Computed values

revPBE0 gives Pb<sub>4</sub>SnS<sub>3</sub>Te<sub>2</sub> [No. 44] a volume of 30.8 Å³ per atom.
HSE06 gives Hf<sub>2</sub>V<sub>3</sub>Pt [No. 166] (-0.75% [0001] uniaxial strain) a volume of 16.1 Å³ per atom.
PET-MAD-S 1.6 (machine-learned potential) gives AuAgIn3Sn [Pmm2] (at 3 GPa) a volume of 23.1 Å³ per atom.
rSCAN gives HgTe [F-43m] (+3% uniaxial strain along [111]) a volume of 36.2 Å³ per atom. As measured, unstrained HgTe (F-43m) has a volume of 33.50 Å³/atom (diffraction).
r2SCAN+D4 predicts that Li<sub>2</sub>Ba<sub>2</sub>SbBi [No. 187] has a volume of 32.5 Å³ per atom.
HSE06+D3 gives AuC<sub>2</sub>N<sub>3</sub> [No. 63] (+2.4% (001) biaxial strain) a volume of 15.9 Å³ per atom.
PBEsol gives Ag2CdGeS2TeSe [P1] a volume of 25.0 Å³ per atom.
r2SCAN gives NaCuHgSnSSe<sub>3</sub> [No. 1] a volume of 26.5 Å³ per atom.